First-principles data

tetragonal SnHfSr2O6 (I4/m, no. 87) by AM05 -> formation energy -2.88 eV/atom
monoclinic ordered K0.5Na0.5HSe (Pm, no. 6) by MACE-MPA-0+D3(BJ) (machine-learned potential) (remark: doubtful: it relaxed to a cell whose proportions differ from the given one's by over 8%) -> lowest optical phonon at the zone centre (negative if imaginary) 42.35 cm⁻¹
monoclinic SnCl4 (P2/c, no. 13), same cell size and shape as ZrCl4 by PBE+D3(BJ) -> electron effective mass 0.78 m_e
rhombohedral CuAg2Co (R3m, no. 160) by DFT-PBEsol -> magnetic moment 0.44 μB/atom
rhombohedral ordered Ge0.125Si0.875 (R3, no. 146) by DFT (LDA) -> density of states within about 0.2 eV of the Fermi level 0.124 states/eV per atom
tetragonal ordered Hf0.25Ti0.75O2 (I4/mmm, no. 139) by DFT-r2SCAN -> calculated band gap 1.67 eV
orthorhombic ZrSi2O6 (C222, no. 21), at 4.5 GPa by DFT-r2SCAN -> volume 16.3 Å³/atom
alpha-Li3N, +0.5% equibiaxial strain in (0001) by DFT-PBEsol (remark: without LO-TO splitting) -> highest zone-center phonon 689 cm-1
h-BN (P63/mmc), -2.4% biaxial strain in the (0001) plane by rVV10 -> energy relative to the unstrained cell 36.86 meV/atom, mean in-plane stress, positive in tension -28.41 GPa
GeSiAs2O (Cc), -3.6% biaxial strain in the (100) plane by PET-MAD-S 1.6 (machine-learned potential) -> energy relative to the unstrained cell 10.11 meV/atom, mean in-plane stress, positive in tension -2.376 GPa
hexagonal Ni3Sb (P6_3/mmc, no. 194), (0001) plane strained biaxially by +1.5%, remaining dimensions unchanged by DFT-PBEsol (remark: without LO-TO splitting) -> highest zone-center phonon 254 cm-1
TaN (P63/mmc) by DFT-PBEsol -> volume 10.6 Å³/atom [measured: volume 9.89 Å³/atom (diffraction)]